BeHg2ZnTe4 [R3m]
functional: r²SCAN
V/N: 30.4 Å³ per atom

chalcopyrite ZnSnSb2, +3% axial strain in the [100] direction
functional: HSE06
V/N: 32.1 Å³ per atom

Co1 Ge1 Ni3 Si1 [No. 156], at 9 gigapascals
functional: PBEsol
V/N: 10.5 Å³ per atom

Se1 Sr4 Te3 [No. 65], +1.2% axial strain in the [100] direction
functional: HSE06
V/N: 36.0 Å³ per atom

orthoenstatite-type MgGeO3, under biaxial strain of -2.25% in the (001) plane
functional: PET-OMAD-S (machine-learned potential)
V/N: 11.1 Å³ per atom
expt.: unstrained MgGeO3 (C2/c): volume = 10.88 Å³/atom (293 K, diffraction)

S8 Sn1 Ta2 Ti1 [No. 10]
functional: r2SCAN+D3(BJ)-ATM
V/N: 20.9 Å³ per atom

PbRuO3 [P21/m], at 8 GPa
functional: HSE06+D3
V/N: 12.2 Å³ per atom

Ag3 Co2 Ti3 [No. 166]
functional: SevenNet-l3i5 (machine-learned potential)
V/N: 15.7 Å³ per atom